Simulation summary

Experiment gives unstrained CoSn2 (I4/mcm) a volume of 18.42 Å³/atom (diffraction).
Task: estimate the DFT-r2SCAN result for tetragonal cobalt distannide [I4/mcm] (under biaxial strain of -0.8% in the (100) plane).
Answer: volume 18 Å³ per atom

Task: estimate the DFT-PBEsol result for tetragonal PrFe2C2 [I4/mmm].
Answer: volume 11 Å³ per atom

Task: estimate the DFT-r2SCAN result for C15 ScAl2.
Answer: volume 18 Å³ per atom

Q: What does DFT-r2SCAN give for monoclinic ordered Rb0.4Na0.6Br [C2/m] (under uniaxial strain of -1% in the [001] direction)?
A: The volume is 32 Å³ per atom.